Calculated properties

1. Ca2KRbP2 (P4mm, no. 99): r2SCAN meta-GGA unit cell dimension a 5.039 Å, lattice parameter c 7.617 Å, theoretical density 2.290 g/cm³, mean nearest-neighbor separation 3.034 Å
2. tritin tetroxide (P2_1/c, no. 14), (100) in-plane biaxial strain of +1.2%: r2SCAN+rVV10 unit cell dimension a 8.087 Å, length of lattice vector b 4.904 Å, lattice parameter c 5.818 Å, theoretical density 6.070 g/cm³, mean nearest-neighbor separation 2.072 Å, min. O–1NN distance 2.067 Å
3. vanadium pentafluoride (Cc, no. 9), under 1 GPa: r2SCAN+D3(BJ) (remark: doubtful: two programs disagree under rVV10) unit cell dimension a 7.284 Å, length of lattice vector b 5.907 Å, lattice parameter c 7.570 Å, min. F–1NN distance 1.697 Å, volume change -6.283 %
4. SnSi7 (Cm, no. 8): HSE06 hybrid DFT unit cell dimension a 13.07 Å, length of lattice vector b 3.938 Å, lattice parameter c 6.836 Å, theoretical density 3.021 g/cm³, mean nearest-neighbor separation 2.373 Å, lattice angle β of the conventional cell 99.92 deg
5. Al2CO (P-4m2), +4.5% biaxial strain in the (001) plane: r2SCAN meta-GGA unit cell dimension a 3.420 Å, lattice parameter c 3.865 Å, theoretical density 3.011 g/cm³, mean nearest-neighbor separation 1.958 Å, min. C–1NN distance 1.953 Å, maximum first-shell C–neighbour separation r_max 1.953 Å; vs experimental value: unstrained Al2CO (wurtzite, P63mc): density = 3.09 g/cm³ (X-ray density)
6. Al2Zr6P (P-62m, no. 189): r2SCAN meta-GGA unit cell dimension a 7.588 Å, lattice parameter c 3.694 Å, theoretical density 5.700 g/cm³, mean nearest-neighbor separation 2.818 Å
7. Zn2Zr7HfMg2 (I4mm, no. 107), +1% uniaxial deformation along [001]: r2SCAN meta-GGA unit cell dimension a 4.534 Å, lattice parameter c 25.44 Å, theoretical density 6.327 g/cm³, mean nearest-neighbor separation 3.023 Å, min. Hf–1NN distance 2.893 Å, maximum first-shell Hf–neighbour separation r_max 3.206 Å
8. Al2In3AsSb4 (R3m, no. 160), under 4.5 GPa: r2SCAN meta-GGA unit cell dimension a 4.354 Å, lattice parameter c 53.33 Å, theoretical density 5.464 g/cm³, mean nearest-neighbor separation 2.621 Å, min. As–1NN distance 2.409 Å, maximum first-shell As–neighbour separation r_max 2.634 Å
9. stannite copper zinc germanium sulfide, (001) in-plane biaxial strain of -1.5%: HSE06 hybrid DFT unit cell dimension a 5.228 Å, lattice parameter c 10.92 Å, theoretical density 4.377 g/cm³, mean nearest-neighbor separation 2.268 Å, min. S–1NN distance 2.237 Å, maximum first-shell S–neighbour separation r_max 2.350 Å; vs experimental value: unstrained Cu2ZnGeS4 (I-42m): a = 5.342 Å (reported as stannite, Cu/Zn disorder likely, X-ray diffraction); unstrained Cu2ZnGeS4 (stannite, I-42m): density = 4.354 g/cm³ (300 K, X-ray)
10. Mg3ZnSe4 (Amm2), -2% biaxial strain in the (010) plane: r2SCAN meta-GGA unit cell dimension a 4.117 Å, length of lattice vector b 10.36 Å, lattice parameter c 9.759 Å, theoretical density 3.625 g/cm³, mean nearest-neighbor separation 2.492 Å, min. Se–1NN distance 2.444 Å
11. Mo2VNb5 (C2, no. 5), -1.5% uniaxial deformation along [100]: r2SCAN meta-GGA unit cell dimension a 5.459 Å, length of lattice vector b 9.229 Å, lattice parameter c 5.648 Å, theoretical density 8.750 g/cm³, mean nearest-neighbor separation 2.716 Å, min. Mo–1NN distance 2.693 Å
12. IrNaSe2 (P-3m1, no. 164): r2SCAN meta-GGA unit cell dimension a 3.820 Å, lattice parameter c 6.495 Å, theoretical density 7.549 g/cm³, mean nearest-neighbor separation 2.642 Å
13. boron antimonide (P4_2/mnm, no. 136): r2SCAN meta-GGA unit cell dimension a 6.416 Å, lattice parameter c 3.703 Å, theoretical density 5.776 g/cm³, mean nearest-neighbor separation 2.252 Å
14. SrWF6 (P312): r2SCAN meta-GGA unit cell dimension a 5.394 Å, lattice parameter c 5.377 Å, theoretical density 4.723 g/cm³, mean nearest-neighbor separation 2.025 Å
15. Sb2Se2Te (R3m, no. 160), +1% uniaxial deformation along [0001]: rev-vdW-DF2 unit cell dimension a 4.142 Å, lattice parameter c 29.39 Å, theoretical density 6.035 g/cm³, mean nearest-neighbor separation 2.932 Å, min. Sb–1NN distance 2.843 Å, maximum first-shell Sb–neighbour separation r_max 3.042 Å; vs experimental value: unstrained Sb2Se2Te (R3m): a = 4.112, c = 29.495 Å (diffraction)
16. LiPtTi4 (P4/mmm, no. 123), (110) in-plane biaxial strain of -1.6%: r2SCAN meta-GGA unit cell dimension a 3.050 Å, lattice parameter c 10.58 Å, theoretical density 6.642 g/cm³, mean nearest-neighbor separation 2.735 Å, min. Ti–1NN distance 2.688 Å, maximum first-shell Ti–neighbour separation r_max 3.374 Å
17. HfFe5 (F-43m), at 5 GPa: r2SCAN meta-GGA unit cell dimension a 6.776 Å, theoretical density 9.774 g/cm³, mean nearest-neighbor separation 2.527 Å, min. Hf–1NN distance 2.810 Å, maximum first-shell Hf–neighbour separation r_max 2.934 Å, volume change -2.713 %
18. MgCa4Te5 (Immm, no. 71): r2SCAN meta-GGA unit cell dimension a 4.441 Å, length of lattice vector b 6.329 Å, lattice parameter c 22.26 Å, theoretical density 4.368 g/cm³, mean nearest-neighbor separation 3.113 Å, min. Mg–1NN distance 3.028 Å
19. zinc-blende GaP (F-43m): r2SCAN meta-GGA unit cell dimension a 5.451 Å, theoretical density 4.129 g/cm³, mean nearest-neighbor separation 2.361 Å, minimum nearest-neighbour distance for Ga 2.361 Å; vs experimental value: a = 5.45 Å (300 K), density = 4130 kg/m³, or 4.13 g/cm³ (cubic -43m)
20. GaAl3As2BiSb (Cm, no. 8): r2SCAN meta-GGA unit cell dimension a 14.03 Å, length of lattice vector b 4.213 Å, lattice parameter c 7.298 Å, theoretical density 4.934 g/cm³, mean nearest-neighbor separation 2.526 Å, lattice angle β of the conventional cell 99.97 deg
21. InAgSr (Imm2, no. 44): r2SCAN meta-GGA unit cell dimension a 4.980 Å, length of lattice vector b 7.992 Å, lattice parameter c 8.307 Å, theoretical density 6.234 g/cm³, mean nearest-neighbor separation 3.044 Å; vs experimental value: a = 4.959, b = 7.947, c = 8.519 Å (X-ray diffraction, on the paper's own axes)
22. β′-molybdenum trioxide (P2_1/c, no. 14): r2SCAN meta-GGA unit cell dimension a 7.191 Å, length of lattice vector b 7.621 Å, lattice parameter c 10.53 Å, theoretical density 4.455 g/cm³, mean nearest-neighbor separation 1.764 Å, lattice angle β of the conventional cell 131.9 deg; vs experimental value: a = 7.425 Å (neutron powder diffraction, on the paper's own axes); MoO3 (molybdite, Pnma): density = 4.72 g/cm³ (calculated from X-ray cell)
23. Y3MgO (Pm-3m, no. 221): r2SCAN meta-GGA unit cell dimension a 4.835 Å, theoretical density 4.511 g/cm³, mean nearest-neighbor separation 2.618 Å
24. M'-lutetium tantalate, (100) in-plane biaxial strain of +1.2%: r2SCAN meta-GGA unit cell dimension a 5.018 Å, length of lattice vector b 5.492 Å, lattice parameter c 5.296 Å, theoretical density 9.609 g/cm³, mean nearest-neighbor separation 1.970 Å, min. Ta–1NN distance 1.871 Å; vs experimental value: LuTaO4 (M'-type fergusonite, P2/a, P2/c): a = 5.237, b = 5.424, c = 5.058 Å (ceramic, P2/a setting, powder XRD, on the paper's own axes); unstrained LuTaO4 (phase not stated): density = 9.75 g/cm³
25. lithium aluminate (I4_1/amd, no. 141): r2SCAN meta-GGA unit cell dimension a 3.862 Å, lattice parameter c 8.284 Å, theoretical density 3.544 g/cm³, mean nearest-neighbor separation 1.893 Å; vs experimental value: a = 3.887, c = 8.3 Å (powder, diffraction), density = 3.51 g/cm³ (δ)
26. Ba2LaRuO6 (R-3), -1% uniaxial strain along [0001]: HSE06 hybrid DFT (remark: not the ground state) unit cell dimension a 6.081 Å, lattice parameter c 14.49 Å, theoretical density 6.555 g/cm³, mean nearest-neighbor separation 2.152 Å, min. La–1NN distance 2.352 Å, maximum first-shell La–neighbour separation r_max 2.352 Å
27. HfSnS2Se2 (P-3m1): r2SCAN+D3(BJ) unit cell dimension a 3.707 Å, lattice parameter c 12.11 Å, theoretical density 5.985 g/cm³, mean nearest-neighbor separation 2.620 Å, mean bond length at the Sn site for 6-fold coordination 2.583 Å
28. MgNaSb (P4/nmm, no. 129): r2SCAN meta-GGA unit cell dimension a 4.644 Å, lattice parameter c 7.622 Å, theoretical density 3.415 g/cm³, mean nearest-neighbor separation 2.987 Å; vs experimental value: a = 4.653, c = 7.64 Å (diffraction)
29. tin monoxide (Pmn2_1, no. 31): r2SCAN+rVV10 unit cell dimension a 3.303 Å, length of lattice vector b 5.758 Å, theoretical density 5.880 g/cm³, mean nearest-neighbor separation 2.117 Å, min. O–1NN distance 2.117 Å, maximum first-shell O–neighbour separation r_max 2.127 Å; vs experimental value: SnO (tetragonal, P4/nmm): density = 6.45 g/cm³ (298 K)
30. lead selenide (R-3m, no. 166): DFT (PBEsol) unit cell dimension a 4.316 Å, lattice parameter c 10.58 Å, theoretical density 8.354 g/cm³, mean nearest-neighbor separation 3.052 Å, mean bond length at the Pb site for 6-fold coordination 3.052 Å; vs experimental value: PbSe (rock salt, Fm-3m): density = 8.26 g/cm³
31. NaYSeTe (I212121): r2SCAN meta-GGA unit cell dimension a 7.504 Å, length of lattice vector b 7.560 Å, lattice parameter c 9.537 Å, theoretical density 3.910 g/cm³, mean nearest-neighbor separation 2.829 Å, min. Te–1NN distance 2.966 Å
32. TaMo5 (P2/m): r2SCAN meta-GGA unit cell dimension a 4.488 Å, length of lattice vector b 4.484 Å, lattice parameter c 5.260 Å, theoretical density 11.44 g/cm³, mean nearest-neighbor separation 2.734 Å, mean bond length at the Ta site for 8-fold coordination 2.759 Å